Relaxed structures from a DFT study of Se on F's site in CaF2 (Fm-3m)

They can include metastable forms and reference structures, such as a clean host or a free molecule. Learned potentials proposed many of the starting structures, and made any amorphous part.

A periodic cell (Ca39F77Se, charge +1), relaxed in r2SCAN:
117
Lattice="-8.1575 5.4383 8.1575 -8.1575 -8.1575 5.4383 8.1575 5.4383 8.1575" pbc="T T T"
F -1.439 -1.443 1.398
Ca -2.76 0.012 2.731
F 1.365 1.359 3.42
F -3.952 -3.945 3.993
F -4.075 -1.327 4.083
F -1.328 -1.332 4.065
F -4.062 1.383 4.092
F -1.32 1.425 4.113
F -6.799 -6.792 4.648
Ca -5.176 -5.166 5.361
Ca -2.653 -2.657 5.442
Ca -5.435 0.013 5.436
Ca -0.031 -0.031 5.439
Ca 2.751 2.759 5.413
Ca -2.749 2.728 5.478
F 1.356 1.365 6.596
Se -6.788 -6.798 6.76
F -3.993 -3.999 6.819
F -6.786 -3.886 6.772
F -6.792 -1.28 6.791
F -4.063 -1.338 6.789
F -1.336 -1.346 6.807
F -6.802 1.395 6.793
F -4.08 1.361 6.807
F -1.362 1.35 6.801
F -6.868 4.112 6.797
F -4.095 4.095 6.831
F -1.357 4.074 6.799
F 1.358 4.078 6.782
F 4.042 4.07 6.781
Ca 0.002 2.721 8.121
Ca -8.415 -5.186 8.205
Ca -5.443 -2.68 8.154
Ca -8.152 -0.001 8.16
Ca -2.722 0 8.159
Ca -5.442 2.676 8.165
F 1.342 1.356 9.443
F -6.864 -4.123 9.528
F -4.096 -4.095 9.487
F -6.8 -1.402 9.524
F -4.081 -1.365 9.511
F -1.362 -1.353 9.518
F -9.521 -1.337 9.512
F -6.795 1.278 9.531
F -4.065 1.331 9.528
F -1.335 1.341 9.515
F -9.52 1.356 9.514
F -3.987 3.991 9.499
F -1.331 4.059 9.509
F 1.357 4.074 9.492
F 4.069 4.084 9.493
F -9.636 -3.967 9.585
F -6.78 3.884 9.553
Ca -2.753 -2.729 10.839
Ca 2.724 2.759 10.827
Ca -8.162 -2.688 10.904
Ca -10.843 0.009 10.851
Ca -5.437 -0.013 10.883
Ca -0.028 0.024 10.886
Ca -8.144 2.675 10.897
Ca -2.654 2.654 10.878
Ca -5.183 5.178 10.938
Ca 0.013 5.431 10.862
F -4.068 -1.383 12.225
F -1.335 -1.429 12.206
F -12.258 -1.294 12.22
F -9.524 -1.347 12.235
F -6.801 -1.349 12.243
F -4.075 1.328 12.239
F 1.432 1.332 12.173
F -1.333 4.076 12.221
F 1.382 4.068 12.217
F -1.374 6.78 12.238
F 1.357 6.786 12.236
F -1.325 1.327 12.252
F -9.486 1.359 12.257
F -6.774 1.372 12.259
F -3.963 3.953 12.314
F -6.73 4.119 12.303
F -4.115 6.732 12.267
Ca -10.831 -2.716 13.595
Ca -5.45 -2.711 13.59
Ca -8.143 0.005 13.615
Ca -2.761 -0.013 13.588
Ca -5.435 2.686 13.644
Ca 0.011 2.763 13.577
Ca -2.692 5.424 13.626
Ca -0.008 8.12 13.573
F -1.441 1.44 14.921
F -1.489 9.395 14.883
F -12.043 -1.368 14.967
F -9.45 -1.36 14.959
F -6.794 -1.359 14.959
F -4.146 -1.357 14.96
F -1.545 -1.361 14.958
F -9.492 1.377 14.967
F -6.8 1.365 14.987
F -4.091 1.358 14.982
F -6.817 4.08 15.03
F -4.108 4.099 14.972
F -1.358 4.08 14.96
F -4.111 6.788 14.951
F -1.367 6.77 14.968
Ca -10.836 -0.006 16.321
Ca -5.45 -0.005 16.329
Ca -2.781 2.778 16.322
Ca -5.462 5.436 16.317
Ca -2.785 8.094 16.316
Ca -0.273 10.618 16.256
Ca -8.155 2.715 16.357
F -9.516 1.36 17.676
F -6.8 1.36 17.699
F -4.113 1.37 17.701
F -4.11 4.088 17.687
F -4.111 6.774 17.666
F -6.801 4.076 17.871
Ca -5.413 2.685 19.073

A periodic cell (Ca39F77Se, charge +3), relaxed in r2SCAN with forces of up to 0.17 eV/Å left:
117
Lattice="-8.1575 5.4383 8.1575 -8.1575 -8.1575 5.4383 8.1575 5.4383 8.1575" pbc="T T T"
F -1.354 -1.356 1.352
Ca -2.713 0.001 2.699
F 1.315 1.318 2.794
F -3.95 -3.959 3.859
F -1.352 -1.351 4.056
F -4.071 -1.342 4.052
F -4.051 1.34 4.075
F -1.305 1.352 4.145
Ca -5.358 -5.38 4.614
Ca -2.679 -2.685 5.356
Ca -5.441 -0.037 5.412
Ca -0.093 -0.099 5.534
Ca -2.778 2.675 5.488
Ca 2.802 2.809 5.493
F -4.315 -4.317 6.498
F 1.354 1.367 6.523
F -9.379 -6.766 6.783
F -4.09 -1.517 6.803
F -6.808 -1.439 6.794
F -1.405 -1.41 6.803
F -6.784 1.305 6.79
F -4.103 1.279 6.8
F -1.38 1.321 6.819
F -6.802 4.032 6.802
F -4.087 4.035 6.811
F -1.34 4.037 6.783
F 1.39 4.098 6.785
F 4.103 4.114 6.77
F -6.885 -4.117 6.967
Se -5.587 -5.584 7.311
Ca -8.152 0.011 8.139
Ca -5.437 2.672 8.139
Ca 0.016 2.702 8.107
Ca -2.636 5.347 8.11
Ca -2.746 -0.019 8.158
Ca -8.558 -5.273 8.27
Ca -5.47 -2.572 8.277
F -4.048 -4.039 9.42
F 1.36 1.358 9.431
F -6.888 -4.208 9.541
F -9.493 -1.359 9.476
F -6.818 -1.351 9.548
F -1.389 -1.382 9.496
F -4.099 -1.329 9.546
F -1.356 1.33 9.486
F -9.483 1.385 9.492
F -6.796 1.403 9.524
F -4.08 1.356 9.519
F -4.004 4.029 9.503
F -1.323 4.04 9.491
F 1.357 4.103 9.459
F 4.103 4.118 9.469
F -6.757 4.202 9.512
F -9.666 -3.985 9.613
Ca 2.726 2.829 10.744
Ca -10.765 0.002 10.77
Ca -0.071 -0.017 10.8
Ca -8.162 -2.696 10.919
Ca -2.711 -2.697 10.882
Ca -5.45 0.04 10.913
Ca -2.66 2.648 10.861
Ca -8.155 2.732 10.866
Ca 0.007 5.42 10.852
Ca -5.276 5.046 10.996
F 1.302 1.446 12.115
F -12.13 -1.458 12.166
F -9.507 -1.366 12.233
F -1.362 -1.368 12.229
F -6.808 -1.327 12.242
F -4.075 -1.347 12.227
F -4.081 1.344 12.246
F -1.342 1.332 12.229
F -9.486 1.36 12.223
F -6.804 1.411 12.247
F -1.368 4.087 12.204
F 1.363 4.076 12.202
F 1.359 6.767 12.23
F -3.99 3.93 12.334
F -6.801 4.141 12.317
F -4.218 6.716 12.263
F -1.371 6.758 12.264
Ca -0.068 2.797 13.526
Ca -5.432 -2.67 13.577
Ca -8.174 0.003 13.596
Ca -2.74 0.007 13.572
Ca -2.715 5.422 13.641
Ca 0.023 8.107 13.611
Ca -5.46 2.661 13.676
F -6.816 -1.357 14.948
F -1.415 1.439 14.935
F -1.37 4.09 14.947
F -4.084 6.823 14.941
F -1.37 9.49 14.931
F -9.59 -1.378 14.964
F -4.028 -1.349 14.955
F -9.663 1.343 14.969
F -6.862 1.339 14.977
F -4.099 1.352 14.974
F -6.839 4.065 15.007
F -4.117 4.097 14.973
F -1.361 6.788 14.961
F -12.28 -1.442 15.129
Ca -0.079 10.778 16.242
Ca -5.445 -0.034 16.315
Ca -8.173 2.695 16.34
Ca -2.798 2.772 16.322
Ca -5.456 5.444 16.291
Ca -2.717 8.152 16.3
Ca -10.735 -0.031 16.441
F -4.083 6.795 17.618
F -9.496 1.337 17.712
F -6.817 1.32 17.667
F -4.111 1.326 17.672
F -6.805 4.068 17.721
F -4.114 4.098 17.693
Ca -5.451 2.613 18.98
F -6.844 4.007 20.423

A periodic cell (Ca39F77Se, atomic moments summing to 0.7 μB), relaxed in r2SCAN with forces of up to 0.12 eV/Å left:
117
Lattice="-8.1575 5.4383 8.1575 -8.1575 -8.1575 5.4383 8.1575 5.4383 8.1575" pbc="T T T"
F -1.42 -1.423 1.35
Ca -2.747 0.014 2.719
F -3.972 -3.959 3.982
F -4.079 -1.325 4.079
F -1.329 -1.327 4.055
F -4.088 1.385 4.087
F -1.398 1.421 4.104
F 1.354 1.361 4.058
Ca -5.247 -5.227 5.305
Ca -2.663 -2.66 5.426
Ca -5.436 0.015 5.434
Ca 0.011 0.018 5.412
Ca 2.704 2.709 5.406
Ca -2.765 2.737 5.48
Se -6.793 -6.793 6.791
F -4.015 -4.022 6.771
F -6.789 -3.871 6.779
F -6.792 -1.276 6.789
F -4.062 -1.341 6.784
F -1.339 -1.337 6.792
F -6.8 1.384 6.788
F -4.084 1.36 6.807
F -1.366 1.366 6.796
F 1.352 1.361 6.782
F -6.853 4.063 6.778
F -4.105 4.101 6.826
F -1.362 4.078 6.816
F 1.345 4.076 6.786
F 4.035 4.065 6.777
Ca -5.442 -2.694 8.144
Ca 0.001 2.715 8.148
Ca -8.147 0 8.156
Ca -2.712 0.001 8.153
Ca -5.444 2.695 8.165
Ca -2.693 5.441 8.164
Ca -8.353 -5.243 8.269
F -6.851 -4.055 9.533
F -4.106 -4.101 9.479
F -6.797 -1.381 9.521
F -4.082 -1.362 9.501
F -1.368 -1.367 9.504
F -9.516 -1.337 9.51
F -6.792 1.279 9.524
F -4.063 1.335 9.521
F -1.337 1.335 9.516
F -9.517 1.359 9.503
F 1.356 1.362 9.505
F -6.791 3.875 9.527
F -4.016 4.006 9.537
F -1.341 4.062 9.524
F 1.356 4.083 9.498
F 4.071 4.088 9.492
F -9.628 -3.975 9.603
Ca -2.767 -2.737 10.829
Ca -10.843 0.012 10.848
Ca 2.72 2.764 10.833
Ca -8.162 -2.686 10.907
Ca -5.434 -0.013 10.875
Ca 0.009 -0.018 10.889
Ca -8.146 2.695 10.88
Ca -2.662 2.657 10.88
Ca 0.012 5.435 10.864
Ca -5.235 5.242 10.989
F -6.798 -1.353 12.241
F -4.086 -1.382 12.223
F -1.394 -1.416 12.194
F -12.205 -1.306 12.219
F -9.511 -1.344 12.236
F -4.075 1.329 12.233
F -9.49 1.363 12.244
F -6.778 1.351 12.247
F 1.406 1.396 12.192
F -1.333 4.073 12.227
F 1.374 4.092 12.223
F -1.355 6.781 12.231
F 1.356 6.795 12.23
F -1.328 1.327 12.252
F -3.972 3.962 12.322
F -6.745 4.052 12.27
F -4.05 6.747 12.265
Ca -5.451 -2.717 13.583
Ca -8.144 0.005 13.604
Ca -2.746 -0.013 13.589
Ca -5.436 2.679 13.63
Ca 0.009 2.744 13.588
Ca -2.686 5.426 13.622
Ca -0.007 8.127 13.563
F -1.558 -1.378 14.933
F -9.498 1.378 14.945
F -4.096 6.778 14.941
F -1.474 9.414 14.864
F -12.028 -1.384 14.977
F -9.439 -1.358 14.953
F -6.794 -1.356 14.954
F -4.154 -1.354 14.955
F -6.801 1.358 14.973
F -4.086 1.358 14.975
F -1.421 1.41 14.967
F -6.803 4.075 14.957
F -4.097 4.087 14.975
F -1.359 4.075 14.964
F -1.359 6.773 14.961
Ca -0.211 10.683 16.202
Ca -10.851 -0.005 16.308
Ca -5.451 0.002 16.324
Ca -8.157 2.724 16.318
Ca -2.773 2.763 16.329
Ca -5.462 5.439 16.312
Ca -2.774 8.113 16.298
F -9.52 1.361 17.655
F -6.814 1.362 17.68
F -4.119 1.373 17.692
F -6.804 4.076 17.684
F -4.099 4.096 17.688
F -4.098 6.791 17.655
Ca -5.455 2.729 19.064
F -6.795 4.094 20.398

A periodic cell (Ca39F77Se, charge +2, atomic moments summing to 0.8 μB), relaxed in r2SCAN:
117
Lattice="-8.1575 5.4383 8.1575 -8.1575 -8.1575 5.4383 8.1575 5.4383 8.1575" pbc="T T T"
F -1.358 -1.36 1.35
Ca -2.706 0.008 2.705
F 1.286 1.286 3.585
F -4.035 -4.029 4.055
F -4.057 -1.349 4.053
F -1.333 -1.334 4.051
F -4.071 1.345 4.072
F -1.358 1.403 4.1
Ca -5.434 -5.41 5.037
Ca -2.671 -2.675 5.364
Ca -5.445 -0.031 5.418
Ca -0.04 -0.042 5.459
Ca -2.771 2.695 5.472
Ca 2.789 2.79 5.501
F 1.363 1.367 6.606
F -9.325 -6.768 6.78
F -4.414 -4.445 6.847
F -6.977 -3.965 6.772
F -4.094 -1.534 6.787
F -1.37 -1.384 6.773
F -6.811 -1.336 6.802
F -6.792 1.339 6.791
F -4.092 1.283 6.793
F -1.371 1.323 6.793
F -6.815 4.039 6.797
F -1.347 4.043 6.785
F -4.092 4.051 6.804
F 1.381 4.094 6.803
F 4.092 4.092 6.809
Se -5.716 -5.732 7.855
Ca -2.739 -0.046 8.147
Ca -5.433 2.671 8.126
Ca 0.01 2.701 8.117
Ca -2.657 5.367 8.126
Ca -8.514 -5.217 8.213
Ca -5.522 -2.635 8.223
Ca -8.169 0.02 8.162
F 1.352 1.348 9.438
F -4.04 -4.049 9.512
F -4.12 -1.365 9.514
F -1.386 -1.392 9.494
F -9.537 -1.333 9.514
F -6.835 -1.331 9.544
F -4.078 1.303 9.506
F -1.351 1.311 9.48
F -9.508 1.381 9.523
F -6.796 1.423 9.521
F -4.007 3.924 9.492
F -1.328 4.034 9.499
F 1.367 4.075 9.488
F 4.095 4.098 9.501
F -6.765 4.251 9.509
F -6.955 -4.079 9.586
F -9.673 -3.976 9.583
Ca -10.845 0.008 10.84
Ca -0.04 -0.025 10.825
Ca 2.719 2.765 10.806
Ca -8.198 -2.672 10.929
Ca -2.729 -2.715 10.865
Ca -5.451 0.012 10.894
Ca -2.657 2.621 10.861
Ca -8.151 2.729 10.87
Ca -5.215 5.071 10.944
Ca 0.023 5.412 10.856
F 1.342 1.373 12.127
F -12.229 -1.39 12.193
F -4.093 -1.369 12.223
F -1.381 -1.386 12.219
F -4.083 1.32 12.236
F -1.335 1.317 12.229
F -9.498 1.377 12.228
F -6.806 1.375 12.241
F -1.359 4.073 12.205
F 1.373 4.059 12.219
F 1.361 6.766 12.233
F -9.545 -1.346 12.254
F -6.818 -1.342 12.252
F -3.98 3.911 12.312
F -6.759 4.078 12.274
F -4.1 6.64 12.33
F -1.352 6.742 12.264
Ca -0.052 2.777 13.544
Ca -5.433 -2.695 13.597
Ca -8.171 0 13.603
Ca -2.745 -0.006 13.561
Ca 0.01 8.11 13.591
Ca -5.459 2.659 13.651
Ca -2.694 5.394 13.655
F -1.508 1.431 14.924
F -1.388 9.473 14.92
F -12.083 -1.573 14.996
F -9.467 -1.381 14.966
F -6.769 -1.363 14.951
F -4.007 -1.355 14.957
F -9.682 1.345 14.955
F -6.875 1.346 14.972
F -4.134 1.34 14.971
F -6.833 4.071 14.981
F -4.123 4.087 14.965
F -1.362 4.075 14.976
F -4.087 6.809 14.983
F -1.366 6.785 14.971
Ca -0.096 10.769 16.225
Ca -5.454 -0.024 16.319
Ca -8.183 2.694 16.328
Ca -2.817 2.776 16.328
Ca -5.462 5.434 16.301
Ca -2.726 8.14 16.322
Ca -10.778 -0.088 16.387
F -9.505 1.319 17.679
F -6.818 1.333 17.671
F -4.126 1.34 17.679
F -6.817 4.057 17.715
F -4.126 4.096 17.689
F -4.09 6.795 17.68
Ca -5.458 2.66 19.014
F -6.852 4.024 20.486

A periodic cell (Ca39F77Se, charge +5), relaxed in r2SCAN:
117
Lattice="-8.1575 5.4383 8.1575 -8.1575 -8.1575 5.4383 8.1575 5.4383 8.1575" pbc="T T T"
F -1.377 -1.377 1.352
Ca -2.769 -0.038 2.682
F 1.312 1.327 3.027
F -4.008 -3.998 3.985
F -4.099 -1.365 4.035
F -1.363 -1.342 4.048
F -4.075 1.34 4.063
F -1.354 1.317 4.151
Ca -5.384 -5.384 4.867
Ca -2.665 -2.644 5.332
Ca -5.453 -0.034 5.358
Ca -2.795 2.674 5.487
Ca -0.111 -0.095 5.552
Ca 2.808 2.836 5.751
F 1.349 1.388 6.564
F 1.351 4.164 6.693
F -6.826 -5.029 6.766
F -4.375 -4.358 6.831
F -6.796 -1.638 6.772
F -4.045 -1.441 6.761
F -1.394 -1.395 6.826
F -6.793 1.219 6.78
F -4.108 1.272 6.785
F -1.373 1.356 6.817
F -6.817 4.006 6.799
F -4.101 4.027 6.804
F -1.339 4.046 6.76
F 4.124 4.172 6.823
Se -5.577 -5.566 8.035
Ca -5.458 2.631 8.097
Ca -0.003 2.717 8.131
Ca -2.643 5.316 8.055
Ca -8.744 -5.382 8.192
Ca -5.33 -2.406 8.231
Ca -8.164 -0.018 8.167
Ca -2.697 0.033 8.167
F -6.757 -4.434 9.231
F -4.182 -4.157 9.421
F 1.358 1.372 9.447
F 1.341 4.117 9.438
F -6.799 -1.443 9.546
F -9.516 -1.345 9.515
F -1.363 -1.339 9.517
F -9.504 1.349 9.506
F -6.807 1.354 9.518
F -4.087 1.381 9.511
F -1.344 1.365 9.496
F -6.841 4.123 9.48
F -4.017 4.084 9.468
F -1.336 4.07 9.477
F 4.06 4.104 9.465
F -9.569 -3.987 9.597
F -4.036 -1.308 9.567
Ca -10.83 0.016 10.816
Ca -0.04 0.009 10.83
Ca -2.668 2.674 10.84
Ca 2.696 2.799 10.767
Ca -0.028 5.443 10.826
Ca -2.676 -2.636 10.93
Ca -5.453 0.073 10.929
Ca -8.205 2.692 10.863
Ca -5.399 4.857 10.932
Ca -8.233 -2.61 10.955
F -4.465 6.851 11.976
F -6.831 -1.287 12.239
F -4.098 -1.315 12.226
F -1.359 -1.347 12.235
F -9.52 1.367 12.225
F -4.093 1.414 12.241
F -1.369 1.355 12.205
F 1.313 1.43 12.204
F -1.391 4.123 12.184
F 1.32 4.093 12.169
F 1.304 6.774 12.215
F -12.168 -1.426 12.258
F -9.531 -1.337 12.265
F -6.811 1.435 12.251
F -4.001 4.043 12.338
F -6.855 4.12 12.339
F -1.479 6.804 12.278
Ca -2.77 0.03 13.54
Ca -0.105 2.812 13.455
Ca -5.464 -2.616 13.614
Ca -8.17 0.054 13.58
Ca 0.025 8.1 13.621
Ca -5.451 2.681 13.704
Ca -2.65 5.369 13.698
F -13.193 -1.383 14.935
F -1.298 -1.401 14.905
F -6.899 -1.322 14.947
F -9.604 1.41 14.939
F -1.357 1.442 14.889
F -4.042 6.809 14.876
F -1.395 9.467 14.914
F -9.788 -1.356 14.961
F -4.062 -1.329 14.951
F -6.853 1.368 14.989
F -4.058 1.36 14.985
F -6.819 4.102 15.019
F -4.088 4.103 15.002
F -1.337 4.064 14.966
F -1.341 6.771 14.982
Ca -0.111 10.747 16.207
Ca -5.461 -0.008 16.323
Ca -5.444 5.422 16.341
Ca -2.694 8.142 16.34
Ca -10.589 0.119 16.402
Ca -8.124 2.756 16.368
Ca -2.791 2.777 16.351
F -4.089 6.803 17.638
F -6.818 1.334 17.687
F -4.078 1.337 17.683
F -9.5 1.421 17.733
F -4.102 4.09 17.73
F -6.787 4.089 17.756
Ca -5.453 2.635 19.014
F -6.834 4.016 20.499

A periodic cell (Ca39F77Se, charge +4, atomic moments summing to 0.8 μB), relaxed in r2SCAN:
117
Lattice="-8.1575 5.4383 8.1575 -8.1575 -8.1575 5.4383 8.1575 5.4383 8.1575" pbc="T T T"
F -1.36 -1.384 1.37
Ca -2.732 -0.019 2.699
F 1.361 1.248 3.202
F -4.04 -3.999 4.063
F -4.068 -1.353 4.051
F -1.342 -1.339 4.06
F -4.047 1.349 4.069
F -1.292 1.367 4.098
Ca -5.481 -5.316 5
Ca -2.648 -2.656 5.359
Ca -5.441 -0.015 5.387
Ca -0.079 -0.087 5.531
Ca -2.752 2.68 5.468
Ca 2.87 2.774 5.703
F 1.376 1.361 6.565
F -6.915 -4.222 6.673
F 1.38 4.118 6.685
F -4.058 -1.48 6.765
F -6.801 -1.427 6.784
F -1.376 -1.39 6.82
F -6.78 1.29 6.809
F -4.085 1.287 6.793
F -1.362 1.337 6.802
F -6.799 4.026 6.827
F -4.08 4.031 6.818
F -1.346 4.054 6.777
F -4.29 -4.439 6.919
F 4.128 4.125 6.853
Se -5.571 -5.599 8.023
Ca -8.601 -5.312 8.118
Ca -5.434 2.644 8.129
Ca 0.005 2.708 8.118
Ca -2.664 5.33 8.092
Ca -5.418 -2.481 8.179
Ca -8.171 -0.008 8.172
Ca -2.714 0.005 8.166
F -6.677 -4.452 9.299
F 1.356 1.359 9.41
F 1.351 4.097 9.439
F -4.104 -4.099 9.497
F -6.823 -1.463 9.547
F -1.384 -1.365 9.512
F -9.531 -1.34 9.543
F -4.09 -1.337 9.527
F -9.506 1.348 9.54
F -1.344 1.343 9.49
F -6.8 1.354 9.534
F -4.08 1.356 9.527
F -3.997 4.043 9.508
F -6.802 4.142 9.529
F -1.333 4.051 9.49
F 4.084 4.103 9.488
F -9.521 -3.997 9.568
Ca -0.05 -0.013 10.831
Ca 2.711 2.795 10.775
Ca -2.707 -2.673 10.911
Ca -10.855 0.01 10.868
Ca -5.459 0.03 10.919
Ca -2.648 2.635 10.873
Ca -8.182 2.683 10.886
Ca -0.006 5.413 10.857
Ca -8.232 -2.629 10.967
Ca -5.326 4.876 11.01
F 1.313 1.426 12.085
F -4.11 -1.355 12.221
F -1.378 -1.383 12.232
F -4.104 1.343 12.245
F -1.352 1.32 12.23
F -1.365 4.083 12.212
F 1.356 4.077 12.197
F -4.199 6.673 12.162
F 1.347 6.772 12.233
F -12.228 -1.37 12.325
F -9.548 -1.353 12.285
F -6.836 -1.321 12.261
F -9.516 1.361 12.253
F -6.811 1.384 12.269
F -1.374 6.766 12.302
F -3.978 3.916 12.376
F -6.825 4.059 12.358
Ca -0.058 2.767 13.519
Ca -5.449 -2.656 13.614
Ca -8.188 0.022 13.619
Ca -2.776 0.003 13.55
Ca 0.047 8.099 13.639
Ca -5.458 2.639 13.719
Ca -2.667 5.365 13.681
F -1.234 -1.381 14.901
F -1.485 1.437 14.901
F -1.39 9.453 14.933
F -13.066 -1.471 14.976
F -9.753 -1.379 14.995
F -4.049 -1.35 14.959
F -6.87 -1.349 14.963
F -6.869 1.343 15.009
F -4.111 1.339 15.003
F -9.626 1.376 14.988
F -6.816 4.08 15.036
F -4.104 4.084 15.011
F -1.345 4.058 14.98
F -4.034 6.775 14.972
F -1.347 6.767 14.992
Ca -0.105 10.735 16.223
Ca -5.453 -0.02 16.343
Ca -8.138 2.73 16.376
Ca -2.794 2.773 16.358
Ca -5.44 5.408 16.356
Ca -2.692 8.129 16.363
Ca -10.624 0.047 16.474
F -6.794 1.337 17.709
F -4.067 1.343 17.705
F -4.084 6.794 17.686
F -9.475 1.386 17.754
F -6.794 4.066 17.778
F -4.109 4.082 17.756
Ca -5.442 2.653 19.057
F -6.856 4.043 20.558

A periodic cell (Ca20F39Se, charge +1), relaxed in r2SCAN with forces of up to 0.14 eV/Å left:
60
Lattice="-2.7192 5.4383 8.1575 8.1575 5.4383 2.7192 -8.1575 5.4383 -2.7192" pbc="T T T"
F -4.072 3.992 -1.291
F -4.218 6.529 -1.24
Ca -2.664 2.676 0.001
Ca -0.102 5.474 0.011
Ca -2.781 8.191 0.005
Ca -5.444 5.202 0.223
F -4.091 9.513 1.346
F -1.371 9.505 1.35
F -4.025 3.99 1.42
F -1.427 4.084 1.41
F -4.109 6.729 1.396
F -1.406 6.816 1.358
F 1.346 6.761 1.363
F 4.092 6.792 1.385
F 1.348 9.628 1.394
F 1.117 4.025 1.495
F -6.907 6.692 1.452
Se 2.303 2.306 1.72
Ca 2.749 5.4 2.693
Ca -5.481 8.137 2.686
Ca -0.017 8.124 2.711
Ca -2.712 10.829 2.725
Ca -2.729 5.458 2.755
Ca -0.225 2.756 2.916
F 1.293 4.045 4.124
F 1.415 6.725 4.067
F 4.171 6.738 4.059
F -4.064 6.835 4.059
F -1.336 6.803 4.091
F 6.955 6.783 4.12
F 1.321 9.352 4.087
F -9.518 9.529 4.114
F -6.812 9.522 4.105
F -4.093 9.49 4.058
F -1.356 9.52 4.085
F -4.073 12.184 4.098
F -1.474 12.248 4.135
F -1.435 4.116 4.178
Ca 0.009 5.413 5.447
Ca 2.849 8.068 5.393
Ca -2.736 8.168 5.406
Ca -5.435 10.784 5.431
Ca -0.082 10.973 5.434
Ca -2.807 13.603 5.508
F 1.564 9.733 6.526
F 1.47 6.767 6.744
F -4.026 6.808 6.798
F -1.313 6.843 6.776
F -4.073 9.507 6.801
F 4.104 9.495 6.823
F -1.411 9.629 6.765
F -4.224 12.236 6.809
F -1.444 12.274 6.84
F 1.312 12.302 6.833
Ca 0.216 8.374 7.478
Ca 2.782 10.967 8.114
Ca -0.011 13.602 8.193
F 1.477 9.606 9.256
F 4.083 9.539 9.559
Ca 5.44 10.857 10.843

A periodic cell (Ca20F39Se, charge +3), relaxed in r2SCAN with forces of up to 0.11 eV/Å left:
60
Lattice="-2.7192 5.4383 8.1575 8.1575 5.4383 2.7192 -8.1575 5.4383 -2.7192" pbc="T T T"
Se -6.737 6.829 -1.388
F -4.711 6.838 -1.34
Ca -2.607 2.719 -0.104
Ca -0.045 5.534 -0.014
Ca -5.274 5.018 0.141
Ca -2.804 8.151 0.062
F -6.8 6.838 0.613
F -0.57 1.412 1.298
F -1.393 4.146 1.325
F 1.375 4.279 1.344
F -4.185 6.703 1.329
F 1.378 6.829 1.343
F 1.372 9.38 1.343
F -1.425 9.531 1.345
F -3.948 3.928 1.429
F -1.401 6.852 1.441
F -4.095 9.522 1.364
Ca 2.799 5.534 2.704
Ca -5.393 8.245 2.717
Ca -2.722 10.846 2.743
Ca -0.131 3.205 2.844
Ca -2.752 5.519 2.759
Ca 0.016 8.129 2.762
F -1.317 12.39 3.928
F 4.358 6.769 4.003
F -9.482 9.502 4.004
F -1.364 9.567 4.034
F 1.377 4.145 4.143
F 1.474 6.816 4.117
F -4.065 6.892 4.065
F -4.069 9.549 4.067
F 1.353 9.516 4.115
F -6.768 9.58 4.095
F -4.062 12.206 4.06
F -1.425 4.289 4.176
F -1.29 6.885 4.311
Ca -0.072 10.944 5.321
Ca -2.738 8.243 5.411
Ca -5.416 10.866 5.395
Ca -2.755 13.577 5.366
Ca 0.096 5.511 5.522
Ca 2.791 8.144 5.476
F 1.309 12.329 6.519
F -1.343 9.573 6.704
F 1.462 9.738 6.667
F -1.444 12.242 6.72
F -3.936 6.708 6.814
F -6.708 9.518 6.779
F -4.032 9.531 6.764
F 4.098 9.55 6.783
F -4.303 12.216 6.838
F 1.357 6.963 6.895
F -1.281 6.801 7.476
Ca 0.18 8.651 7.992
Ca -2.838 15.895 7.989
Ca 2.796 10.957 8.092
Ca 0.014 13.563 8.076
F 3.985 9.371 9.416
F 1.433 12.287 9.396
F 1.431 9.595 9.519
